DFT results

| formula | space group | case | theory | remark | result | lab value |
|---|---|---|---|---|---|---|
| Zn₄Te₃S | Cc | P1-ordered, unlike-pair fraction 42% | PET-OMAD-S (machine-learned potential) | - | polycrystalline transverse sound velocity 2.118 km s⁻¹; ΘD (elastic) 238.9 K | - |
| Mn₄CAs₂ | P-62m | - | DFT-PBE | - | unit-cell parameter a 9.694 Å; unit cell dimension c 3.142 Å | - |
| delafossite PtCoO₂ | - | - | r2SCAN+rVV10 | - | theoretical VBM–CBM gap 0.0 eV | band gap 0 eV (delafossite 3R, metallic, no gap) |
| Ni₂GeSi | P2₁/c | - | DFT (LDA) | - | D(E) averaged from about 0.4 eV below to about 0.4 eV above EF 0.328 states/eV per atom | - |
| K₂AgSb | Cmcm | - | PBE+U | - | hole effective mass (harmonic mean over directions) 1.321 m_e | - |
| Heusler Ni2MnGe | Fm-3m | - | MS2 | - | D(E) averaged from about 0.2 eV below to about 0.2 eV above EF 0.587 states/eV per atom; mean Fermi velocity ⟨vF⟩ 4.702 10⁵ m/s; degree of spin polarisation around EF -20.61 %; largest on-site spin moment 3.531 μ_B | - |
| MgZnO2 | R3m | +2.4% biaxial strain in the (0001) plane | PBE0@PBE | - | theoretical smallest valence-to-conduction band gap at the same k-point 4.094 eV | MgZnO2 (alloy, P63mc): band gap 4.5 eV (film) |
| bismuth sulphide | - | atomically thin sheet | DFT-HSE06 | - | theoretical VBM–CBM gap 1.7 eV | - |
| MnCo₂ | P-3m1 | external pressure of 5 GPa | DFT (LDA) | - | relative change in volume ΔV/V0 -1.496 % | - |
| Na₃PS₂Se₂ | Fmm2 | - | DFT-PBE | - | average electron effective mass 0.65 m_e | - |
| Al₄Se₃S | Cm | - | PET-OMat-S+D3(BJ) (machine-learned potential) | without LO-TO splitting | maximum zone-center phonon frequency (no LO-TO splitting) 464 cm-1 | - |
| InAl₂PAs₂ | Cm | - | PBE+D3 | - | average volume per atom 24 Å^3/atom | - |
| Au₅Ag | P2/m | +2.4% biaxial strain parallel to (001) | PET-OMAD-S (machine-learned potential) | - | average volume per atom 17 Å^3/atom | - |
| NaAlTe₂ | I4/mcm | (001)-plane biaxial strain: -1.5%, cell clamped out of plane | DFT-PBEsol | doubtful | hole effective mass (harmonic mean over directions) 0.456 m_e | - |
| cadmium gallium oxide spinel | - | uniaxial [110] strain of -2% | DFT-PBE | - | theoretical VBM–CBM gap 1.6 eV | unstrained CdGa2O4 (Fd-3m): band gap 3.5 eV (powder, diffuse reflectance) |
| InBN₂ | P3m1 | - | PET-OMAD-S (machine-learned potential) | - | c11 97.76 GPa; c12 248.5 GPa; c13 110.1 GPa; c33 547.2 GPa; c44 62.77 GPa | - |